DFT results

HISS gives Nb<sub>2</sub>SrBaO<sub>6</sub> (space group Fm-3m) (remark: without LO-TO splitting) a top optical phonon of 732 cm⁻¹. r²SCAN gives MgRbSb (space group P4/nmm) (at 1 GPa) (remark: without LO-TO splitting) a top optical phonon of 268 cm⁻¹. HSE12s predicts that Cr3N (space group P6322) (remark: without LO-TO splitting) has a top optical phonon of 649 cm⁻¹. HISS predicts that CuPt<sub>4</sub>Ta<sub>3</sub> (space group Pmmm) (remark: without LO-TO splitting) has a top optical phonon of 197 cm⁻¹. Experiment gives unstrained SnZnCu2Se4 (I-4) a highest zone-centre phonon of 236 cm⁻¹ (powder, Raman). r²SCAN predicts that stannite SnZnCu<sub>2</sub>Se<sub>4</sub> (-2.4% uniaxial strain along [110]) (remark: without LO-TO splitting) has a top optical phonon of 232 cm⁻¹. GGA-PBEsol predicts that Zn<sub>3</sub>Hg<sub>3</sub>Mg<sub>2</sub>S<sub>8</sub> (space group P3m1) (remark: without LO-TO splitting) has a top optical phonon of 389 cm⁻¹. GGA-PBEsol gives ZrSc<sub>2</sub>N<sub>3</sub> (space group Immm) (-1% uniaxial strain along [010]) (remark: without LO-TO splitting) a top optical phonon of 552 cm⁻¹. PET-MAD-S 1.6 (machine-learned potential) gives Mg<sub>2</sub>Hg<sub>2</sub>Se<sub>3</sub>Te (space group P-4m2) (-0.8% biaxial strain in the (100) plane) (remark: without LO-TO splitting) a top optical phonon of 297 cm⁻¹. HSEsol gives AlAu<sub>4</sub>Ti (space group Cmmm) (remark: without LO-TO splitting) a top optical phonon of 249 cm⁻¹. PET-OMAD-S+D3(BJ) (machine-learned potential) gives SnTiZrS<sub>6</sub> (space group P3m1) (-1% uniaxial strain along [11-20]) (remark: without LO-TO splitting) a top optical phonon of 374 cm⁻¹. GGA-PBEsol predicts that CdRbAsBr<sub>3</sub>Cl<sub>3</sub> (space group P1) (remark: without LO-TO splitting) has a top optical phonon of 238 cm⁻¹. HSE03 gives Sn<sub>2</sub>AlYMg (space group P3m1) (remark: without LO-TO splitting) a top optical phonon of 257 cm⁻¹.